Q: What does r2SCAN+rVV10 give for ordered CoSe₀.₅S₀.₅ (P-3m1, No. 164)?
A: The volume is 13.2 Å3/atom.

Q: What does r2SCAN+rVV10 give for YbPt (Pm-3m)?
A: The volume is 19.0 Å3/atom.
When YbPt (Pnma) is measured, the volume is 20.63 Å³/atom (diffraction).

Q: What does r2SCAN give for SrPdSb₃ (I4mm, No. 107)?
A: The volume is 27.4 Å3/atom.

Q: What does PBEsol give for ScGaInAlN4 (Pm)?
A: The volume is 12.8 Å3/atom.

Q: What does AM05 give for W3GaC2 (P63/mmc) (at 12 GPa)?
A: The volume is 11.7 Å3/atom.

Q: What does r2SCAN give for Cr₄Ru (I4/m, No. 87) (-2% equibiaxial strain in (100))?
A: The volume is 11.5 Å3/atom.

Q: What does r2SCAN give for W₂CoPd₂Si₄ (P3m1, No. 156)?
A: The volume is 15.1 Å3/atom.

Task: estimate the r2SCAN result for Zr₄LiC₂Bi (P-6m2, No. 187).
Answer: volume 19.1 Å3/atom

Task: estimate the r2SCAN result for Cd₅Be₂S₆Se (R3m, No. 160).
Answer: volume 22.6 Å3/atom

Q: What does HSE06 give for YIr₂Ge₂ (P4/nmm, No. 129)?
A: The volume is 17.6 Å3/atom.

Task: estimate the r2SCAN result for PbFe₂ZrO₆ (R32, No. 155).
Answer: volume 11.7 Å3/atom

Q: What does CHGNet 0.3.0+D3(BJ) (machine-learned potential) give for C₅H₁₀N₂O₆ (P2₁, No. 4) (P = 4 GPa) (remark: doubtful: it relaxed to a cell whose proportions differ from the given one's by over 8%)?
A: The volume is 7.3 Å3/atom.
Experiment gives C5H10N2O6 (P21) at ambient pressure a volume of 9.01 Å³/atom (80 K, diffraction).